First-principles data

Crystal; Symmetry; System; Method; Remark; Volume per atom [Å^3/atom]; measured
rhombohedral SnCdO3; R32, rhombohedral; -; PBEsol; -; 13.0; -
monoclinic TiHf2CN2; Pm, monoclinic; -; PET-MAD-S 1.6 (machine-learned potential); -; 11.3; -
hexagonal BiInCu3Pd; P-6m2, hexagonal; under 2 GPa; PBE; -; 17.2; -
tetragonal CoFeMn; I4mm, tetragonal; ε_[110] = -1%, uniaxial; PBEsol; doubtful; 10.2; -
monoclinic AlYN2; C2/m, monoclinic; -; PBEsol; -; 13.8; -
monoclinic AlGaLi2O4; C2/m, monoclinic; (001) in-plane biaxial strain of +3%; PBE; -; 9.0; -
cubic SnBaO3; -; -; rSCAN; -; 14.2; volume 13.87 Å³/atom (diffraction)
tetragonal LiBrF; I4/mmm, tetragonal; -; SevenNet-l3i5 (machine-learned potential); doubtful: it relaxed to a cell whose proportions differ from the given one's by over 8%; 17.3; -